Q: What does r²SCAN give for Ti3InN in Pm-3m (-2.4% biaxial strain in the (111) plane)?
A: The E_strained − E_unstrained is 7.569 meV per atom and the average of the two in-plane principal stresses (tension taken as positive) is -4.314 GPa.

Task: estimate the PBEsol+D3 result for In2Ga2Bi2AsSb in C2.
Answer: N(E) within ~0.2 eV of E_F 0.055 states/eV per atom

Task: estimate the r2SCAN+D3(BJ) result for C4H12Br6O4Ta2 in P-1 (at 0.5 GPa).
Answer: volume 14.1 Å^3/atom
Measurements on C4H12Br6O4Ta2 (P-1) at ambient pressure find a volume of 14.38 Å³/atom (100 K, diffraction).

Task: estimate the HSE06 result for Cu4NiAl5 in P4/mmm.
Answer: volume 12.9 Å^3/atom

Q: What does SevenNet-l3i5 (machine-learned potential) give for Sc3Au2In in P4/mmm?
A: The Voigt–Reuss–Hill shear modulus is 21.31 GPa, the Young's modulus E in the Hill approximation is 58.91 GPa, the C11 is 109.1 GPa, the C12 is 71.02 GPa, the C13 is 74.85 GPa and the C33 is 92.81 GPa.

Task: estimate the PBEsol result for LiHg2InSe2S2 in P-4.
Answer: calculated E_g 0.61 eV

Q: What does MVS give for Mn4GaAl3 in Pmmm (spin-restricted)?
A: The N(E) within ~0.4 eV of E_F is 1.798 states/eV per atom.

Q: What does rMS-RPBEl give for Ga4NP2As in P3m1 (P3m1 site ordering, fraction of unlike pairs = 20%)?
A: The N(E) within ~0.4 eV of E_F is 0.054 states/eV per atom.

Q: What does PBEsol give for BaCaZn4As4 in Cmmm?
A: The enthalpy of formation is -0.58 eV atom⁻¹.

Q: What does r²SCAN give for Ni2GeSi in Pmc2_1?
A: The volume is 12.6 Å^3/atom.

Q: What does HSE06 give for Cd5Zn2Se7 in R3m (+1.5% equibiaxial strain in (0001))?
A: The strain along the (0001) plane normal is -1.129 %.

Task: estimate the PBEsol result for Cr2CoGe in P4/mmm.
Answer: enthalpy of formation -0.03 eV atom⁻¹

Q: What does HSEsol give for GeTiO3 in P4mm (at 16 GPa)?
A: The calculated lowest direct bandgap is 3.416 eV and the directionally averaged hole effective mass (harmonic mean) is 0.499 m_0.

Q: What does MACE-MPA-0 (machine-learned potential) give for calcium metaborate (CaB2O4) in Cccm?
A: The enthalpy of formation is -2.77 eV atom⁻¹.
Experiment gives CaB2O4 (orthorhombic, Pbcn) a formation enthalpy of -2031 kJ/mol, or -3.007 eV/atom.

Task: estimate the r2SCAN+SOC result for BaRh3Sn2 in P6/mmm.
Answer: enthalpy of formation -0.58 eV atom⁻¹

Q: What does HSE06 give for Y2Mo2O7 pyrochlore (+2% equibiaxial strain in (001))?
A: The maximum local spin moment is 1.802 μB.